{"compound": "AlAuMg", "space_group": "Cmcm, orthorhombic", "method": "hybrid DFT (HSE06)", "calculated band-gap energy [eV]": 0.0}
{"compound": "Ga3Al2N4P", "space_group": "R3m", "system": "-0.5% biaxial strain in the (10-10) plane", "method": "DFT (r2SCAN)", "density of states within about 0.2 eV of the Fermi energy [states/eV per atom]": 0.061, "elastic strain energy [meV per atom]": 0.618, "avg. in-plane stress (+ = tension) [GPa]": -1.646}
{"compound": "Mg3Ba3SbAs2H3", "space_group": "R3, rhombohedral", "method": "DFT-PBEsol", "lowest q = 0 optical phonon frequency ν_opt (minus sign if imaginary) [cm^-1]": 69.53, "average high-frequency dielectric constant": 8.945, "n_avg (long-wavelength limit, mean over directions)": 2.991, "signed birefringence (n_ε − n_ω)": -0.123}
{"compound": "AlLuCl6", "space_group": "C2, monoclinic", "method": "rVV10", "electron effective mass m* [m_0]": 0.80}
{"compound": "Sc3ZnC", "space_group": "P63/m", "method": "HISS", "density of states within about 0.2 eV of the Fermi energy [states/eV per atom]": 0.529}
{"compound": "GaHgBr4", "space_group": "P-1, triclinic", "system": "P = 1.5 GPa", "method": "vdW-DF2", "calculated band-gap energy [eV]": 2.3}
{"compound": "3R-MoSe2", "system": "-3% uniaxial deformation along [11-20], cell otherwise fixed", "method": "r²SCAN+D3(BJ)", "remark": "without LO-TO splitting", "highest-frequency Γ mode without LO–TO splitting [cm^-1]": 358, "measured": "MoSe2 (bilayer, P63/mmc): highest zone-centre phonon = 354 cm⁻¹ (few layers, 2 layers, 4 K, near-resonant Raman)"}
{"compound": "Sn2Cd2CaSr", "space_group": "P3m1, trigonal", "method": "DFT-PBEsol", "ΔH_f [eV per atom]": -0.6}